Relaxed structures from a DFT study of interstitial Mo in WSe2 (P63/mmc)

They can include metastable forms and reference structures, such as a clean host or a free molecule. Learned potentials proposed many of the starting structures, and made any amorphous part.

A periodic cell (MoSe36W18, net moment 4 μB), relaxed in HSE06:
55
Lattice="9.9001 0 0 4.95 8.5737 0 0 0 13.1509" pbc="T T T"
Se 1.68 0.928 1.517
Se 8.218 0.933 1.518
Se 3.333 3.797 1.518
Se 6.577 3.795 1.527
Se 9.9 3.805 1.515
Se 8.249 6.689 1.525
Se 11.553 6.699 1.518
Se 4.946 0.947 1.57
Se 4.95 6.667 1.563
W 9.898 1.834 3.125
W 8.205 4.78 3.141
W 11.599 4.786 3.123
W 3.281 1.907 3.196
W 6.603 1.903 3.2
W 4.947 4.745 3.199
W 6.609 7.62 3.196
W 9.897 7.596 3.2
W 13.184 7.622 3.197
Se 9.926 3.797 4.642
Se 4.945 0.948 4.845
Se 1.633 0.956 4.84
Se 8.269 0.962 4.84
Se 3.282 3.823 4.841
Se 6.617 3.815 4.846
Se 8.25 6.648 4.847
Se 11.554 6.641 4.841
Se 4.951 6.668 4.844
Mo 9.831 3.842 7.022
Se 9.863 1.797 8.34
Se 3.272 1.909 8.335
Se 6.568 1.914 8.337
Se 4.93 4.76 8.342
Se 11.644 4.845 8.335
Se 6.578 7.626 8.334
Se 9.872 7.622 8.333
Se 8.106 4.82 8.371
Se 13.173 7.64 8.35
W 1.647 0.943 10.001
W 4.927 0.956 9.982
W 8.2 0.972 10.01
W 3.305 3.81 10.005
W 6.544 3.792 10.022
W 9.892 3.823 9.969
W 4.938 6.676 9.986
W 8.23 6.714 10.01
W 11.526 6.709 10.007
Se 3.285 1.906 11.646
Se 9.881 1.926 11.624
Se 8.237 4.763 11.621
Se 11.521 4.768 11.624
Se 13.189 7.631 11.646
Se 6.55 1.895 11.663
Se 4.921 4.78 11.659
Se 6.566 7.626 11.653
Se 9.877 7.64 11.655

A periodic cell (MoSe36W18, charge +1, net moment 1 μB), relaxed in HSE06:
{"group": "P-1", "cell": {"a": 9.9, "b": 9.9, "c": 13.151, "alpha": 90.0, "beta": 90.0, "gamma": 120.0}, "sites": [["Mo", "1h", 0.5, 0.5, 0.5], ["Se", "2i", 0.0522, 0.2755, 0.118], ["Se", "2i", 0.0554, 0.6098, 0.3719], ["Se", "2i", 0.0556, 0.944, 0.3715], ["Se", "2i", 0.056, 0.9434, 0.1203], ["Se", "2i", 0.0561, 0.6114, 0.1204], ["Se", "2i", 0.0571, 0.2779, 0.3702], ["Se", "2i", 0.2748, 0.3879, 0.8819], ["Se", "2i", 0.2764, 0.0534, 0.8815], ["Se", "2i", 0.2764, 0.7243, 0.8816], ["Se", "2i", 0.2783, 0.722, 0.6296], ["Se", "2i", 0.2784, 0.0578, 0.6298], ["Se", "2i", 0.2805, 0.3912, 0.6329], ["Se", "2i", 0.3876, 0.2743, 0.1181], ["Se", "2i", 0.3878, 0.6124, 0.1179], ["Se", "2i", 0.3883, 0.9435, 0.1204], ["Se", "2i", 0.3894, 0.9441, 0.3717], ["Se", "2i", 0.3902, 0.6082, 0.3667], ["Se", "2i", 0.3908, 0.2816, 0.3664], ["W", "2i", 0.0536, 0.2769, 0.7539], ["W", "2i", 0.0552, 0.944, 0.7547], ["W", "2i", 0.0555, 0.6114, 0.7547], ["W", "2i", 0.2747, 0.3879, 0.2405], ["W", "2i", 0.2773, 0.7232, 0.2463], ["W", "2i", 0.2775, 0.0543, 0.2462], ["W", "2i", 0.3866, 0.612, 0.7589], ["W", "2i", 0.3872, 0.2749, 0.7587], ["W", "2i", 0.3883, 0.9439, 0.7545]]}

A periodic cell (MoSe36W18, charge +3, net moment 3 μB), relaxed in DD-RSH-CAM:
55
Lattice="9.9001 0 0 4.95 8.5737 0 0 0 13.1509" pbc="T T T"
Se 1.659 0.922 1.711
Se 4.952 0.921 1.665
Se 8.241 0.924 1.704
Se 3.302 3.781 1.661
Se 6.608 3.783 1.65
Se 9.903 3.788 1.672
Se 4.951 6.634 1.699
Se 8.26 6.634 1.674
Se 11.546 6.634 1.677
W 3.318 1.884 3.32
W 6.577 1.888 3.318
W 9.892 1.89 3.346
W 4.952 4.702 3.315
W 8.242 4.723 3.323
W 11.551 4.723 3.326
W 6.613 7.569 3.348
W 9.896 7.589 3.328
W 13.179 7.574 3.348
Se 1.665 0.929 4.979
Se 4.955 0.933 4.985
Se 8.237 0.93 4.983
Se 3.313 3.778 4.984
Se 6.595 3.776 4.985
Se 9.902 3.789 4.989
Se 4.952 6.619 4.983
Se 8.261 6.629 4.991
Se 11.543 6.631 4.992
Se 3.306 1.906 8.145
Se 6.588 1.908 8.146
Se 4.948 4.748 8.148
Se 9.898 1.919 8.154
Se 8.255 4.761 8.152
Se 11.536 4.759 8.153
Se 6.613 7.607 8.154
Se 9.894 7.605 8.152
Se 13.184 7.608 8.158
W 4.954 0.948 9.809
W 1.671 0.963 9.789
W 8.236 0.968 9.79
W 3.299 3.814 9.811
W 6.608 3.814 9.814
W 9.897 3.836 9.822
W 4.957 6.647 9.791
W 8.273 6.649 9.819
W 11.531 6.653 9.817
Se 9.899 1.903 11.437
Se 6.608 7.612 11.434
Se 13.191 7.614 11.426
Se 3.303 1.903 11.46
Se 6.59 1.903 11.463
Se 4.946 4.749 11.465
Se 8.241 4.754 11.487
Se 11.548 4.756 11.476
Se 9.897 7.616 11.472
Mo 4.949 8.557 13.144

A periodic cell (MoSe36W18, charge +1, net moment 5 μB), relaxed in DD-RSH-CAM:
{"group": "P-1", "cell": {"a": 9.9, "b": 9.9, "c": 13.151, "alpha": 90.0, "beta": 90.0, "gamma": 120.0}, "sites": [["Mo", "1h", 0.5, 0.5, 0.5], ["Se", "2i", 0.0548, 0.2767, 0.1177], ["Se", "2i", 0.0548, 0.6089, 0.1155], ["Se", "2i", 0.0554, 0.9445, 0.1159], ["Se", "2i", 0.0556, 0.2771, 0.3695], ["Se", "2i", 0.0561, 0.6112, 0.3685], ["Se", "2i", 0.0562, 0.943, 0.3682], ["Se", "2i", 0.2713, 0.3867, 0.6336], ["Se", "2i", 0.2773, 0.3892, 0.8827], ["Se", "2i", 0.2774, 0.0554, 0.8821], ["Se", "2i", 0.2775, 0.056, 0.6304], ["Se", "2i", 0.2775, 0.7232, 0.8822], ["Se", "2i", 0.2776, 0.7228, 0.6305], ["Se", "2i", 0.3854, 0.6134, 0.3663], ["Se", "2i", 0.386, 0.2716, 0.3663], ["Se", "2i", 0.3879, 0.9431, 0.3684], ["Se", "2i", 0.3889, 0.277, 0.1173], ["Se", "2i", 0.3889, 0.611, 0.1172], ["Se", "2i", 0.3901, 0.9447, 0.1158], ["W", "2i", 0.0518, 0.2762, 0.7591], ["W", "2i", 0.055, 0.9444, 0.7564], ["W", "2i", 0.0551, 0.6107, 0.7565], ["W", "2i", 0.2761, 0.7242, 0.2408], ["W", "2i", 0.2766, 0.3885, 0.2425], ["W", "2i", 0.2768, 0.0528, 0.2411], ["W", "2i", 0.3878, 0.2761, 0.7573], ["W", "2i", 0.3878, 0.6114, 0.7574], ["W", "2i", 0.389, 0.9444, 0.7563]]}

A periodic cell (MoSe36W18, net moment 4 μB), relaxed in DD-RSH-CAM with forces of up to 0.16 eV/Å left:
55
Lattice="9.9001 0 0 4.95 8.5737 0 0 0 13.1509" pbc="T T T"
Se 1.677 0.932 1.52
Se 8.224 0.932 1.519
Se 3.324 3.798 1.524
Se 6.572 3.792 1.521
Se 9.899 3.806 1.521
Se 8.25 6.695 1.519
Se 11.556 6.69 1.526
Se 4.948 0.946 1.569
Se 4.952 6.667 1.563
W 9.896 1.834 3.138
W 8.192 4.786 3.138
W 11.59 4.78 3.144
W 3.282 1.906 3.203
W 6.606 1.901 3.202
W 4.945 4.742 3.201
W 6.611 7.62 3.199
W 9.896 7.595 3.203
W 13.186 7.622 3.202
Se 9.891 3.801 4.645
Se 4.954 6.667 4.849
Se 4.95 0.948 4.852
Se 1.638 0.953 4.85
Se 8.266 0.96 4.852
Se 3.288 3.819 4.851
Se 6.616 3.816 4.851
Se 8.249 6.65 4.851
Se 11.557 6.648 4.852
Mo 9.925 3.858 7.063
Se 9.846 1.751 8.331
Se 3.278 1.909 8.326
Se 6.558 1.902 8.343
Se 4.924 4.764 8.343
Se 8.056 4.83 8.325
Se 11.741 4.894 8.281
Se 6.574 7.631 8.34
Se 9.87 7.631 8.324
Se 13.171 7.633 8.342
W 9.866 3.813 9.912
W 8.193 0.948 10.013
W 1.658 0.962 10.005
W 4.917 0.955 9.99
W 3.313 3.795 10.012
W 6.545 3.799 10.013
W 4.926 6.679 9.991
W 8.236 6.709 10.004
W 11.525 6.725 10.01
Se 9.874 1.938 11.61
Se 8.249 4.759 11.608
Se 11.489 4.752 11.595
Se 6.576 7.631 11.649
Se 3.283 1.904 11.663
Se 6.548 1.897 11.664
Se 4.921 4.778 11.665
Se 9.87 7.638 11.661
Se 13.18 7.622 11.663

A periodic cell (MoSe36W18, charge -1, net moment 3 μB), relaxed in DD-RSH-CAM:
55
Lattice="9.9001 0 0 4.95 8.5737 0 0 0 13.1509" pbc="T T T"
Se 1.653 0.942 1.506
Se 4.913 0.936 1.507
Se 8.233 0.943 1.512
Se 3.284 3.808 1.545
Se 6.584 3.825 1.51
Se 9.885 3.826 1.51
Se 4.959 6.646 1.504
Se 11.504 6.648 1.504
Se 8.228 6.659 1.554
W 6.537 1.915 3.136
W 9.918 1.916 3.135
W 13.18 7.547 3.128
W 3.279 1.882 3.184
W 8.229 4.732 3.19
W 4.945 4.76 3.181
W 11.515 4.761 3.184
W 6.562 7.625 3.187
W 9.885 7.619 3.187
Se 8.236 0.914 4.681
Se 1.617 0.962 4.841
Se 4.948 0.957 4.84
Se 3.286 3.808 4.833
Se 6.583 3.787 4.84
Se 9.887 3.785 4.841
Se 4.922 6.666 4.837
Se 8.229 6.664 4.837
Se 11.546 6.672 4.835
Mo 8.223 1.14 7.082
Se 6.321 1.986 8.226
Se 10.113 2.026 8.215
Se 13.132 7.548 8.226
Se 3.26 1.895 8.311
Se 4.896 4.789 8.296
Se 8.204 4.762 8.274
Se 11.51 4.797 8.308
Se 6.558 7.629 8.284
Se 9.834 7.627 8.288
W 8.201 0.972 9.872
W 3.266 3.82 9.946
W 6.559 3.844 9.947
W 8.2 6.665 9.942
W 1.652 0.933 9.982
W 4.868 0.925 9.99
W 9.86 3.86 9.957
W 4.927 6.7 9.951
W 11.471 6.705 9.962
Se 3.253 1.924 11.637
Se 6.577 1.899 11.564
Se 9.823 1.898 11.555
Se 4.906 4.783 11.592
Se 8.199 4.767 11.604
Se 11.513 4.78 11.601
Se 6.559 7.606 11.617
Se 9.825 7.6 11.629
Se 13.153 7.665 11.562

A periodic cell (MoSe36W18, charge -2, net moment 2 μB), relaxed in DD-RSH-CAM:
55
Lattice="9.9001 0 0 4.95 8.5737 0 0 0 13.1509" pbc="T T T"
Mo 3.251 1.867 0.479
Se 1.472 0.875 1.688
Se 5.058 0.939 1.709
Se 6.603 3.813 1.733
Se 9.918 3.81 1.738
Se 3.323 3.877 1.71
Se 4.949 6.646 1.745
Se 8.255 6.684 1.734
Se 11.561 6.665 1.731
Se 8.238 0.973 1.759
W 3.308 1.892 3.402
W 6.61 1.939 3.429
W 9.868 1.918 3.424
W 4.975 4.751 3.417
W 8.254 4.764 3.383
W 11.542 4.769 3.407
W 6.583 7.598 3.402
W 9.91 7.612 3.395
W 13.193 7.616 3.389
Se 1.66 0.96 5.032
Se 4.949 0.954 5.041
Se 3.302 3.798 5.039
Se 8.259 6.673 5.039
Se 11.557 6.676 5.049
Se 8.245 0.944 5.068
Se 6.634 3.836 5.074
Se 9.895 3.828 5.057
Se 4.946 6.672 5.055
Se 3.302 1.906 8.099
Se 6.63 1.923 8.09
Se 9.874 1.912 8.095
Se 4.982 4.774 8.097
Se 11.518 4.775 8.095
Se 6.589 7.596 8.093
Se 9.902 7.586 8.091
Se 13.197 7.618 8.143
Se 8.256 4.765 8.153
W 1.609 0.93 9.715
W 5.008 0.921 9.706
W 3.301 3.875 9.714
W 8.251 0.976 9.777
W 6.594 3.802 9.778
W 9.927 3.792 9.781
W 4.97 6.662 9.777
W 8.248 6.707 9.778
W 11.532 6.658 9.772
Se 3.312 1.904 11.29
Se 6.569 1.892 11.433
Se 9.924 1.882 11.44
Se 4.93 4.745 11.43
Se 11.57 4.749 11.433
Se 8.253 4.768 11.421
Se 9.899 7.646 11.43
Se 13.194 7.618 11.422
Se 6.593 7.653 11.436

A periodic cell (MoSe36W18, charge -3, net moment 1 μB), relaxed in DD-RSH-CAM:
55
Lattice="9.9001 0 0 4.95 8.5737 0 0 0 13.1509" pbc="T T T"
Mo 3.278 1.878 0.514
Se 1.435 0.856 1.625
Se 5.098 0.926 1.672
Se 6.608 3.816 1.728
Se 9.91 3.809 1.727
Se 3.332 3.91 1.679
Se 8.251 6.68 1.724
Se 11.557 6.66 1.736
Se 8.234 0.979 1.769
Se 4.948 6.641 1.75
W 3.299 1.891 3.353
W 9.877 1.927 3.42
W 6.607 1.959 3.437
W 4.993 4.744 3.426
W 8.254 4.765 3.385
W 11.532 4.756 3.403
W 6.591 7.6 3.398
W 9.899 7.609 3.391
W 13.192 7.612 3.387
Se 1.675 0.968 5.018
Se 4.928 0.961 5.026
Se 3.301 3.78 5.023
Se 8.253 6.676 5.038
Se 11.549 6.672 5.04
Se 8.248 0.945 5.062
Se 6.64 3.84 5.088
Se 9.893 3.823 5.059
Se 4.949 6.674 5.052
Se 3.301 1.905 8.111
Se 6.625 1.925 8.097
Se 9.871 1.912 8.092
Se 4.979 4.769 8.108
Se 11.525 4.775 8.102
Se 6.586 7.593 8.087
Se 9.904 7.588 8.096
Se 13.195 7.619 8.147
Se 8.261 4.769 8.163
W 1.601 0.92 9.713
W 5.004 0.917 9.718
W 3.296 3.869 9.729
W 8.25 0.977 9.781
W 6.598 3.803 9.785
W 9.936 3.786 9.786
W 4.973 6.664 9.781
W 8.243 6.719 9.782
W 11.532 6.658 9.778
Se 3.292 1.888 11.326
Se 6.569 1.895 11.441
Se 9.93 1.878 11.447
Se 4.933 4.747 11.436
Se 11.571 4.749 11.446
Se 8.26 4.773 11.424
Se 9.898 7.649 11.441
Se 13.196 7.621 11.43
Se 6.593 7.66 11.448

A periodic cell (MoSe36W18, charge +4), relaxed in DD-RSH-CAM:
55
Lattice="9.9001 0 0 4.95 8.5737 0 0 0 13.1509" pbc="T T T"
Se 6.604 3.784 1.643
Se 1.643 0.895 1.708
Se 4.946 0.916 1.664
Se 8.257 0.931 1.686
Se 3.297 3.776 1.651
Se 9.903 3.795 1.675
Se 8.26 6.632 1.678
Se 11.546 6.631 1.684
Se 4.971 6.653 1.694
W 3.298 1.875 3.317
W 6.594 1.875 3.308
W 9.892 1.909 3.349
W 4.946 4.709 3.308
W 8.23 4.719 3.327
W 11.562 4.717 3.331
W 9.895 7.592 3.33
W 13.177 7.579 3.34
W 6.624 7.566 3.361
Se 1.658 0.931 4.983
Se 4.955 0.942 4.97
Se 8.24 0.93 4.981
Se 3.319 3.774 4.978
Se 6.586 3.769 4.971
Se 9.9 3.794 4.992
Se 4.947 6.621 4.977
Se 8.267 6.623 4.997
Se 11.549 6.634 4.984
Se 3.307 1.903 8.143
Se 6.583 1.91 8.141
Se 4.949 4.746 8.148
Se 9.902 1.916 8.16
Se 8.26 4.768 8.167
Se 11.534 4.764 8.16
Se 6.61 7.609 8.155
Se 9.897 7.594 8.166
Se 13.192 7.605 8.158
W 4.954 0.941 9.807
W 1.681 0.963 9.791
W 8.226 0.97 9.781
W 3.288 3.814 9.805
W 6.613 3.817 9.811
W 9.902 3.832 9.825
W 4.961 6.633 9.792
W 8.255 6.663 9.829
W 11.551 6.661 9.824
Se 9.885 1.885 11.433
Se 13.199 7.633 11.434
Se 3.307 1.904 11.46
Se 6.587 1.905 11.461
Se 4.944 4.743 11.462
Se 8.243 4.754 11.492
Se 11.551 4.756 11.483
Se 6.595 7.615 11.451
Se 9.902 7.619 11.476
Mo 14.843 8.565 13.139

A periodic cell (MoSe36W18, charge -4), relaxed in DD-RSH-CAM:
55
Lattice="9.9001 0 0 4.95 8.5737 0 0 0 13.1509" pbc="T T T"
Mo 3.278 1.896 0.509
Se 1.504 0.875 1.624
Se 5.067 0.909 1.648
Se 3.321 3.929 1.648
Se 6.605 3.814 1.715
Se 9.918 3.804 1.722
Se 8.254 6.689 1.728
Se 8.246 0.987 1.767
Se 4.969 6.654 1.76
Se 11.544 6.66 1.758
W 3.294 1.899 3.35
W 9.885 1.942 3.427
W 6.593 1.957 3.42
W 4.986 4.737 3.416
W 11.523 4.749 3.419
W 8.254 4.763 3.383
W 6.616 7.589 3.425
W 9.879 7.595 3.42
W 13.193 7.613 3.384
Se 1.675 0.969 5.023
Se 4.922 0.965 5.023
Se 3.301 3.779 5.026
Se 4.938 6.666 5.05
Se 11.563 6.673 5.049
Se 8.238 0.943 5.051
Se 6.631 3.831 5.076
Se 9.885 3.823 5.067
Se 8.251 6.655 5.062
Se 3.301 1.904 8.109
Se 6.624 1.924 8.093
Se 9.872 1.906 8.087
Se 4.984 4.767 8.102
Se 11.52 4.774 8.096
Se 6.581 7.597 8.082
Se 9.907 7.587 8.089
Se 8.264 4.769 8.169
Se 13.195 7.62 8.151
W 1.599 0.92 9.714
W 5.004 0.911 9.714
W 3.295 3.875 9.719
W 8.249 0.984 9.781
W 6.595 3.796 9.784
W 9.944 3.771 9.786
W 4.977 6.659 9.779
W 8.241 6.734 9.779
W 11.525 6.654 9.775
Se 3.298 1.901 11.337
Se 6.561 1.895 11.445
Se 4.931 4.74 11.438
Se 11.575 4.744 11.447
Se 8.263 4.776 11.416
Se 13.195 7.619 11.427
Se 9.898 7.651 11.444
Se 9.935 1.874 11.457
Se 6.591 7.665 11.453

A periodic cell (MoSe36W18, charge +6), relaxed in DD-RSH-CAM with forces of up to 0.16 eV/Å left:
55
Lattice="9.9001 0 0 4.95 8.5737 0 0 0 13.1509" pbc="T T T"
Mo 14.75 8.519 0.094
Se 1.643 0.917 1.696
Se 4.944 0.918 1.665
Se 8.245 0.999 1.702
Se 3.298 3.77 1.662
Se 6.613 3.779 1.651
Se 9.904 3.794 1.683
Se 5.014 6.593 1.675
Se 8.27 6.626 1.687
Se 11.532 6.621 1.673
W 3.299 1.872 3.321
W 6.567 1.887 3.325
W 4.952 4.697 3.315
W 8.237 4.718 3.339
W 11.557 4.713 3.331
W 9.897 7.602 3.334
W 13.188 7.573 3.287
W 9.899 1.909 3.362
W 6.623 7.564 3.352
Se 1.661 0.926 4.985
Se 4.946 0.937 4.985
Se 8.238 0.919 4.958
Se 3.313 3.775 4.978
Se 6.588 3.775 4.986
Se 9.907 3.798 5.001
Se 4.943 6.629 4.96
Se 8.263 6.637 4.992
Se 11.576 6.651 4.966
Se 3.301 1.898 8.145
Se 6.587 1.911 8.136
Se 4.955 4.733 8.126
Se 9.902 1.915 8.164
Se 8.279 4.772 8.174
Se 11.523 4.762 8.164
Se 6.611 7.612 8.169
Se 9.891 7.589 8.152
Se 13.189 7.611 8.162
W 4.955 0.933 9.789
W 1.678 0.973 9.791
W 8.22 0.986 9.779
W 3.299 3.821 9.792
W 6.628 3.829 9.798
W 9.909 3.81 9.837
W 4.96 6.617 9.77
W 8.266 6.673 9.829
W 11.543 6.669 9.811
Se 3.312 1.909 11.444
Se 6.582 1.912 11.449
Se 13.232 7.624 11.419
Se 9.888 1.857 11.476
Se 4.952 4.743 11.457
Se 8.246 4.766 11.49
Se 11.561 4.765 11.468
Se 6.546 7.626 11.458
Se 9.905 7.627 11.476

A periodic cell (MoSe36W18, charge +4, net moment 2 μB), relaxed in DD-RSH-CAM:
55
Lattice="9.9001 0 0 4.95 8.5737 0 0 0 13.1509" pbc="T T T"
Se 1.656 0.919 1.731
Se 4.952 0.92 1.686
Se 8.244 0.921 1.723
Se 3.302 3.78 1.682
Se 6.608 3.782 1.671
Se 9.903 3.788 1.696
Se 4.95 6.638 1.72
Se 8.261 6.632 1.698
Se 11.545 6.633 1.701
W 3.317 1.883 3.343
W 6.577 1.887 3.342
W 4.952 4.703 3.338
W 8.24 4.722 3.349
W 9.893 1.891 3.371
W 11.553 4.723 3.352
W 6.612 7.569 3.373
W 9.896 7.591 3.354
W 13.178 7.573 3.373
Se 1.665 0.93 4.996
Se 4.955 0.937 5.003
Se 8.238 0.932 4.999
Se 3.315 3.778 5.001
Se 6.593 3.776 5.002
Se 9.902 3.79 5.008
Se 4.952 6.62 5.001
Se 8.261 6.631 5.01
Se 11.544 6.632 5.012
Se 3.306 1.905 8.125
Se 6.588 1.906 8.127
Se 9.898 1.917 8.137
Se 4.947 4.747 8.129
Se 8.256 4.761 8.135
Se 11.534 4.759 8.136
Se 6.612 7.605 8.138
Se 9.894 7.601 8.134
Se 13.184 7.607 8.14
W 4.953 0.946 9.783
W 1.672 0.964 9.764
W 8.237 0.968 9.764
W 3.297 3.815 9.785
W 6.61 3.815 9.788
W 9.898 3.835 9.799
W 4.957 6.646 9.766
W 8.272 6.651 9.795
W 11.532 6.654 9.794
Se 3.304 1.904 11.436
Se 6.589 1.905 11.439
Se 9.9 1.899 11.417
Se 4.946 4.749 11.441
Se 6.605 7.616 11.415
Se 13.194 7.618 11.406
Se 8.241 4.756 11.466
Se 11.548 4.758 11.455
Se 9.897 7.618 11.451
Mo 4.949 8.557 13.144

A periodic cell (MoSe36W18, charge +6, net moment 2 μB), relaxed in DD-RSH-CAM:
55
Lattice="9.9001 0 0 4.95 8.5737 0 0 0 13.1509" pbc="T T T"
Se 4.95 0.917 1.717
Se 3.299 3.779 1.713
Se 6.608 3.781 1.698
Se 9.904 3.791 1.729
Se 8.265 6.63 1.733
Se 11.544 6.631 1.736
Se 1.647 0.914 1.762
Se 8.255 0.916 1.757
Se 4.949 6.646 1.752
W 3.315 1.883 3.377
W 6.576 1.888 3.373
W 9.894 1.9 3.411
W 4.953 4.701 3.37
W 8.238 4.717 3.388
W 11.552 4.723 3.393
W 6.615 7.566 3.412
W 9.898 7.592 3.395
W 13.177 7.571 3.414
Se 1.665 0.93 5.028
Se 4.955 0.942 5.034
Se 8.238 0.935 5.028
Se 3.319 3.777 5.03
Se 6.59 3.774 5.032
Se 9.902 3.794 5.046
Se 4.953 6.619 5.031
Se 8.263 6.631 5.044
Se 11.544 6.633 5.049
Se 3.306 1.904 8.088
Se 6.586 1.907 8.092
Se 9.898 1.919 8.105
Se 4.948 4.742 8.089
Se 8.259 4.763 8.104
Se 11.53 4.76 8.107
Se 6.612 7.602 8.108
Se 9.895 7.595 8.103
Se 13.185 7.607 8.109
W 4.952 0.946 9.742
W 1.672 0.966 9.723
W 8.234 0.972 9.724
W 3.297 3.815 9.744
W 6.612 3.82 9.749
W 4.957 6.636 9.725
W 9.896 3.836 9.768
W 8.273 6.649 9.764
W 11.534 6.654 9.76
Se 3.305 1.906 11.401
Se 6.585 1.908 11.404
Se 9.901 1.891 11.385
Se 4.946 4.747 11.409
Se 8.241 4.757 11.44
Se 11.551 4.758 11.424
Se 6.593 7.621 11.381
Se 9.899 7.621 11.421
Se 13.205 7.624 11.373
Mo 4.948 8.556 13.146

A periodic cell (MoSe36W18, charge +2, net moment 2 μB), relaxed in DD-RSH-CAM:
55
Lattice="9.9001 0 0 4.95 8.5737 0 0 0 13.1509" pbc="T T T"
Se 1.639 0.924 1.749
Se 4.946 0.957 1.681
Se 8.258 0.971 1.729
Se 3.295 3.818 1.674
Se 6.604 3.822 1.672
Se 9.901 3.814 1.694
Se 4.984 6.694 1.745
Se 8.249 6.676 1.702
Se 11.553 6.678 1.693
W 3.305 1.918 3.333
W 6.576 1.92 3.334
W 4.943 4.743 3.331
W 8.245 4.762 3.345
W 11.547 4.763 3.34
W 9.896 7.624 3.346
W 9.894 1.927 3.38
W 6.624 7.601 3.411
W 13.185 7.615 3.37
Se 1.669 0.973 5.017
Se 4.949 0.97 4.995
Se 8.231 0.968 5.005
Se 3.306 3.814 4.994
Se 6.591 3.812 4.996
Se 9.904 3.832 5.011
Se 4.943 6.649 5.016
Se 8.283 6.657 5.026
Se 11.545 6.67 5.007
Se 3.305 1.904 8.138
Se 6.567 1.917 8.118
Se 9.907 1.925 8.128
Se 4.946 4.742 8.133
Se 8.259 4.761 8.148
Se 6.619 7.606 8.139
Se 9.9 7.604 8.149
Se 13.181 7.601 8.127
Se 11.544 4.759 8.15
W 8.225 0.973 9.733
W 4.954 0.95 9.799
W 1.664 0.958 9.774
W 3.302 3.811 9.804
W 6.604 3.812 9.799
W 9.906 3.83 9.814
W 4.956 6.647 9.764
W 8.273 6.653 9.811
W 11.544 6.655 9.812
Se 6.601 1.898 11.443
Se 9.866 1.88 11.4
Se 6.592 7.602 11.416
Se 13.211 7.649 11.395
Se 3.296 1.896 11.451
Se 4.949 4.76 11.451
Se 8.246 4.752 11.472
Se 11.554 4.755 11.47
Se 9.903 7.616 11.463
Mo 4.949 8.573 13.148

A periodic cell (MoSe36W18, charge +2, net moment 4 μB), relaxed in DD-RSH-CAM:
{"group": "P-1", "cell": {"a": 9.9, "b": 9.9, "c": 13.151, "alpha": 90.0, "beta": 90.0, "gamma": 120.0}, "sites": [["Mo", "1h", 0.5, 0.5, 0.5], ["Se", "2i", 0.0543, 0.9432, 0.1174], ["Se", "2i", 0.0545, 0.2774, 0.1185], ["Se", "2i", 0.0557, 0.2773, 0.3704], ["Se", "2i", 0.0557, 0.611, 0.3714], ["Se", "2i", 0.0563, 0.6114, 0.1184], ["Se", "2i", 0.0564, 0.9444, 0.3699], ["Se", "2i", 0.2751, 0.3889, 0.6326], ["Se", "2i", 0.2763, 0.3884, 0.8814], ["Se", "2i", 0.2767, 0.7225, 0.8814], ["Se", "2i", 0.277, 0.0544, 0.8816], ["Se", "2i", 0.2771, 0.0549, 0.6297], ["Se", "2i", 0.2776, 0.7224, 0.6296], ["Se", "2i", 0.3857, 0.2702, 0.3665], ["Se", "2i", 0.3881, 0.6106, 0.3673], ["Se", "2i", 0.3882, 0.2757, 0.1176], ["Se", "2i", 0.3886, 0.6116, 0.119], ["Se", "2i", 0.3887, 0.9447, 0.3703], ["Se", "2i", 0.3894, 0.943, 0.1176], ["W", "2i", 0.0523, 0.2762, 0.7558], ["W", "2i", 0.0547, 0.6097, 0.755], ["W", "2i", 0.0549, 0.9439, 0.7555], ["W", "2i", 0.2761, 0.0519, 0.2423], ["W", "2i", 0.2763, 0.3872, 0.2429], ["W", "2i", 0.2765, 0.724, 0.2448], ["W", "2i", 0.387, 0.2751, 0.7568], ["W", "2i", 0.3885, 0.6123, 0.7571], ["W", "2i", 0.3888, 0.9439, 0.7554]]}

A periodic cell (MoSe36W18), relaxed in DD-RSH-CAM:
55
Lattice="9.9001 0 0 4.95 8.5737 0 0 0 13.1509" pbc="T T T"
Se 4.954 0.952 1.68
Se 3.296 3.822 1.681
Se 6.614 3.825 1.676
Se 9.902 3.793 1.71
Se 8.233 6.685 1.712
Se 11.571 6.686 1.718
Se 1.575 0.912 1.776
Se 8.327 0.912 1.772
Se 4.95 6.765 1.772
W 3.301 1.907 3.325
W 6.595 1.909 3.325
W 4.949 4.763 3.325
W 9.893 1.942 3.444
W 8.259 4.77 3.354
W 11.538 4.764 3.354
W 6.625 7.6 3.446
W 9.893 7.618 3.354
W 13.168 7.604 3.448
Se 1.686 0.977 5.046
Se 4.956 0.972 4.986
Se 8.219 0.978 5.049
Se 3.315 3.811 4.984
Se 6.595 3.812 4.982
Se 9.904 3.857 5.042
Se 8.293 6.652 5.044
Se 11.51 6.65 5.043
Se 4.952 6.637 5.051
Se 3.339 1.923 8.105
Se 6.556 1.921 8.099
Se 9.9 1.937 8.094
Se 4.945 4.716 8.101
Se 6.632 7.598 8.095
Se 13.165 7.597 8.098
Se 8.255 4.762 8.162
Se 11.535 4.763 8.16
Se 9.894 7.602 8.158
W 1.68 0.968 9.701
W 8.224 0.976 9.696
W 4.959 6.631 9.699
W 4.958 0.955 9.791
W 3.312 3.811 9.791
W 6.589 3.803 9.789
W 9.901 3.81 9.819
W 8.255 6.665 9.819
W 11.548 6.667 9.819
Se 9.898 1.811 11.374
Se 3.28 1.888 11.428
Se 6.618 1.889 11.432
Se 4.949 4.781 11.434
Se 6.524 7.659 11.373
Se 13.279 7.664 11.365
Se 8.235 4.748 11.467
Se 11.554 4.753 11.464
Se 9.897 7.622 11.465
Mo 14.837 8.566 13.147
